Computed values

* NaLuO2 in R-3m: HSE06@PBE theoretical band gap 5.64 eV
* MnTe in P63/mmc, uniaxial [11-20] strain of +2%, laterally clamped: DFT-LDA (remark: not the ground state) DOS within ~0.2 eV of EF 1.220 states/eV per atom, average vF 2.868 10⁵ m/s, spin polarization near the Fermi level -46.16 %, maximum site-projected spin moment 3.257 Bohr magnetons [measured: MnTe (P63/mmc): ordered moment = 4.62 μB (for Mn, at 2 K, by neutron diffraction, on a single crystal)]
* PdSe2 in P63/mmc: DFT (PBEsol) (remark: doubtful: it includes the strain energy of another functional's geometry) E_f -0.06 eV per atom
* Sc2InGaO6 in R3, +1% (11-20) biaxial strain: HSE06+D3(BJ)-ATM theoretical smallest direct gap 5.490 eV
* Sn3Si5 in Cm, -2.4% uniaxial strain along [100]: DFT-LDA lattice parameter along the a axis 26.21 angstrom, b-axis lattice constant 4.076 angstrom, lattice parameter c 7.218 angstrom, density ρ 4.293 g/cm³, nearest-neighbor distance averaged over all atoms 2.440 angstrom, shortest Sn nearest-neighbour distance 2.509 angstrom
* Th2CeO6 in Immm: r2SCAN meta-GGA lattice parameter along the a axis 3.928 angstrom, b-axis lattice constant 5.549 angstrom, lattice parameter c 11.76 angstrom, density ρ 9.069 g/cm³, nearest-neighbor distance averaged over all atoms 2.385 angstrom, shortest Ce nearest-neighbour distance 2.375 angstrom
* Ge3Si3N8 in C2: MACE-MPA-0 (machine-learned potential) (remark: without LO-TO splitting) maximum zone-center phonon frequency (no LO-TO splitting) 890 cm⁻¹
* B2AsSb in P-4m2, +1% (001) biaxial strain: r2SCAN meta-GGA theoretical band gap 0.90 eV
* Ta2WMoSe8 in P3m1, -1.5% uniaxial strain along [11-20]: PBE+D3(BJ) volume per atom 20.3 Å3/atom
* PbGe in F-43m, +1.5% (110) biaxial strain: DFT (PBE) DOS within ~0.2 eV of EF 0.206 states/eV per atom, average vF 7.585 10⁵ m/s, strain energy Es 3.280 meV per atom, average in-plane stress (tensile positive) 1.106 GPa
* SnO, nanosheet, +1% uniaxial strain along the shortest lattice vector: DFT (PBEsol) ionisation energy 5.51 eV
* rock salt LiF: rSCAN volume per atom 7.8 Å3/atom [measured: volume = 8.17 Å³/atom (diffraction)]
* wolframite-type NiWO4, ferromagnetic (001) sheets with alternating magnetization: DFT (PBEsol) maximum site-projected spin moment 1.454 Bohr magnetons, total energy minus that of the run with ferromagnetic starting moments -17.92 meV per Ni atom [measured: NiWO4 (P2/c): ordered moment = 2.25 μB (single crystal, for Ni, single-crystal neutron diffraction)]
* CuO in P42/mnm: DFT (PBEsol) (remark: without LO-TO splitting) maximum zone-center phonon frequency (no LO-TO splitting) 540 cm⁻¹ [measured: CuO (monoclinic tenorite, C2/c): highest zone-centre phonon = 633.5 cm⁻¹ (powder, in situ Raman)]
* zinc blende BP in F-43m: GW (G₀W₀@PBE) theoretical band gap 1.94 eV [measured: band gap = 2.0 eV (adamantine, 300 K)]
* Al2O3 in R-3, +4.5% shear strain between [1-100] and [0001]: DFT (PBEsol) nearest-neighbor distance averaged over all atoms 1.854 angstrom, shortest O nearest-neighbour distance 1.840 angstrom, maximum first-shell O–neighbour separation r_max 2.039 angstrom